Calculated properties

HSE06 hybrid DFT gives LuInF₄ (C2/c) a calculated min. direct gap of 3.487 eV.
AM05 gives AgInSeTe (I2₁2₁2₁) (remark: doubtful: it includes the strain energy of another functional's geometry) a formation energy per atom of -0.3 eV atom⁻¹.
PET-OMat-S+D3(BJ) (machine-learned potential) gives Na₂RbRhCl₆ (R3) a second-order elastic constant C44 of 11.99 GPa, a ν_H of 0.296, a polycrystalline P-wave velocity of 3.206 km s⁻¹, a S-wave velocity of the polycrystalline material of 1.725 km s⁻¹ and a Debye temperature Θ_D from the average sound velocity of 193.5 K.
r2SCAN meta-GGA gives Be₂Zn₂Se₃Te (R3m) a length of lattice vector a of 3.917 Å, a c of 38.59 Å, a ρ of 4.986 g/cm^3 and a ⟨d_NN⟩ of 2.330 Å.
SG4 gives B₂AsN (P4̄m2) an average volume per atom of 9 Å3/atom.
vdW-DF3-opt1 gives Y₂ScRh₃Ni₃In₃ (Imm2) (+1% (010) biaxial strain) a density of states within about 0.4 eV of the Fermi energy of 0.672 states/eV per atom.
MACE-MPA-0 (machine-learned potential) predicts that beta-trigermanium tetranitride has an average volume per atom of 13 Å3/atom.
r2SCAN0 predicts that HgCd₂STe₂ (C2) has a calculated min. direct gap of 1.953 eV.
SOGGA gives Sr₃PdAs₄ (Immm) (+1.2% (001) biaxial strain) an average volume per atom of 27 Å3/atom.
HSE06 hybrid DFT gives RaPbSeO₆ (P312) (same cell size and shape as RaPbTeO₆) a calculated band gap E_g of 2.4 eV.
PET-OMat-S (machine-learned potential) predicts that YTa₂Rh₃ (P4/mmm) has a second-order elastic constant C11 of 105.1 GPa, a second-order elastic constant C12 of 154.4 GPa, a second-order elastic constant C13 of 115.8 GPa, a second-order elastic constant C33 of 189.8 GPa and a second-order elastic constant C44 of 32.54 GPa.
r2SCAN+rVV10 gives Y₂TiInN (P4/mmm) a net spin moment of 0.4 μB per atom.
rMS-RPBEl gives SnSi3CGe3 (P3m1) an average volume per atom of 20 Å3/atom.
r2SCAN meta-GGA predicts that TiPt₂Ni (I4/mmm) has an average volume per atom of 14 Å3/atom.
HSE06 hybrid DFT predicts that CaCdO₂ (P4/mmm) has a calculated band gap E_g of 1.8 eV. Measurements on Cd0.5Ca0.5O (alloy, Fm-3m) find an optical gap of 2.83 eV.
r2SCAN+rVV10 gives Ag₂MgSiTe₄ (I4̄2m) an average volume per atom of 31 Å3/atom.